Task: estimate the TASK result for Ga6Se5Te (P3m1).
Answer: calculated widest gap near the Fermi level 1.792 eV and calculated gap between filled and empty levels 1.792 eV

Task: estimate the TM result for As replacing S (next to 4 Bi) in Bi2S4Sr (Cmcm) (substituted fraction x = 1/16) (remark: doubtful: the cell's symmetry or starting geometry may have kept it from a lower structure).
Answer: calculated widest gap near the Fermi level 0.490 eV and calculated gap between filled and empty levels 0.047 eV

Q: What does PBE0 give for N substituting for O (next to 1 W) in WO3 (P63/mcm) (1 in 18)?
A: The calculated widest gap near the Fermi level is 2.132 eV, the calculated gap between filled and empty levels is 2.132 eV, the net spin moment of the cell is 1 μB and the largest spin moment on one atom is 0.628 μB.
Measurements on undoped WO3 (P21/c) find a band gap of 2.7 eV.

Task: estimate the PBEsol result for AgTe2Tl3 (P2_1/c).
Answer: calculated widest gap near the Fermi level 0.431 eV and calculated gap between filled and empty levels 0.431 eV

Task: estimate the vdW-DF3-opt2 result for a neutral Ag monovacancy in AgBa2IO6 (R-3) (supercell size: 40 atoms).
Answer: calculated widest gap near the Fermi level 0.734 eV and calculated gap between filled and empty levels 0.000 eV

Task: estimate the r²SCAN result for AlO4W (C2/m).
Answer: calculated widest gap near the Fermi level 1.402 eV and calculated gap between filled and empty levels 1.402 eV

Q: What does HSE06 give for O replacing F in F6GaK2Tl (R-3) (substituted fraction x = 1/18)?
A: The calculated widest gap near the Fermi level is 2.980 eV, the calculated gap between filled and empty levels is 2.006 eV, the net spin moment of the cell is 1 μB and the largest spin moment on one atom is 0.572 μB.

Q: What does DSH give for scandium vanadate (Cmcm)?
A: The calculated widest gap near the Fermi level is 6.171 eV and the calculated gap between filled and empty levels is 6.171 eV.
As measured, ScVO4 (I41/amd) has an optical gap of 3.49 eV (77 K, lowest band of the luminescence excitation spectrum).

Task: estimate the BLYP result for Ca replacing Ta in Ba2LaO6Ta (R-3) (substituted fraction x = 1/4).
Answer: calculated widest gap near the Fermi level 3.328 eV and calculated gap between filled and empty levels 0.000 eV

Task: estimate the BLYP result for vanadium replacing Cd (site 1 of 6) in Cd6MgTe7 (R3m) (substituted fraction x = 1/18) (remark: doubtful: the moment doesn't fit the electron count, so bands are partly filled on this k-mesh).
Answer: calculated widest gap near the Fermi level 0.390 eV and calculated gap between filled and empty levels 0.000 eV

Q: What does TM give for a neutral Zn antisite on the Te site (site 8 of 10) in CdMgTe10Zn8 (P1) (supercell size: 40 atoms)?
A: The calculated widest gap near the Fermi level is 0.311 eV and the calculated gap between filled and empty levels is 0.000 eV.

Task: estimate the evGW0@r2SCAN result for LaN2OTa (Pmc2_1).
Answer: calculated widest gap near the Fermi level 1.775 eV and calculated gap between filled and empty levels 1.775 eV
In the lab, LaN2OTa (perovskite) shows an optical gap of 2.0 eV (powder, 298 K, diffuse reflectance onset).

Q: What does HSE06 give for B replacing Sn in NaCl-type tin selenide (substituted fraction x = 1/16)?
A: The calculated widest gap near the Fermi level is 0.410 eV and the calculated gap between filled and empty levels is 0.000 eV.
Experimentally, undoped SnSe (orthorhombic distorted rocksalt) has a band gap of 0.9 eV.

Task: estimate the r2SCAN0 result for Al replacing Zn in CrLa2O6Zn (R-3) (substituted fraction x = 1/4) (remark: doubtful).
Answer: calculated widest gap near the Fermi level 2.670 eV

Task: estimate the HSE06 result for a neutral O vacancy (3-fold site) in Zr3TiO8 (I-42m) (24-atom cell).
Answer: calculated widest gap near the Fermi level 3.008 eV and calculated gap between filled and empty levels 1.444 eV

Q: What does SG4 give for As replacing Te (site 4 of 4) in Pb7SSe2Te4 (P1) (substituted fraction x = 1/8)?
A: The calculated widest gap near the Fermi level is 0.206 eV and the calculated gap between filled and empty levels is 0.000 eV.

Task: estimate the LDA result for a neutral Y monovacancy (site 1 of 2) in AgNaSe4Y2 (P2/m) (supercell size: 32 atoms).
Answer: calculated widest gap near the Fermi level 1.222 eV and calculated gap between filled and empty levels 0.000 eV

Q: What does r2SCAN+rVV10 give for Ga substituting for Si in a sheet of SiS2 (11.1% Ga)?
A: The calculated widest gap near the Fermi level is 1.577 eV and the calculated gap between filled and empty levels is 0.000 eV.

Task: estimate the HSE06 result for Zn3Se2Te (Imm2).
Answer: calculated widest gap near the Fermi level 2.060 eV and calculated gap between filled and empty levels 2.060 eV

Q: What does r2SCAN+rVV10 give for a neutral S monovacancy (next to 1 Ca, 2 Pb and 3 Sr) in CaPbS4Sr2 (P2/m) (supercell size: 32 atoms) (remark: doubtful)?
A: The calculated widest gap near the Fermi level is 1.334 eV.

Q: What does HSEsol give for Li substituting for B (site 2 of 4) in B3Si (Imma) (1 in 48)?
A: The calculated widest gap near the Fermi level is 0.280 eV and the calculated gap between filled and empty levels is 0.109 eV.
Measurements on undoped B3Si (Imma) find a band gap of 2.0 eV (diffuse reflectance).

Q: What does HSE03 give for Ga7PAs2Sb4 (Imm2)?
A: The calculated widest gap near the Fermi level is 0.650 eV and the calculated gap between filled and empty levels is 0.650 eV.

Q: What does DD-PBE0 give for a neutral Li monovacancy in argyrodite ClLi6O5P (supercell size: 52 atoms) (remark: doubtful)?
A: The calculated widest gap near the Fermi level is 4.627 eV.

Task: estimate the HSE06 result for Sn replacing Ga in AsBGaP (R3m) (-1.2% biaxial strain in the (0001) plane (indexed on the ordered cell), 1 in 7).
Answer: calculated widest gap near the Fermi level 0.865 eV and calculated gap between filled and empty levels 0.000 eV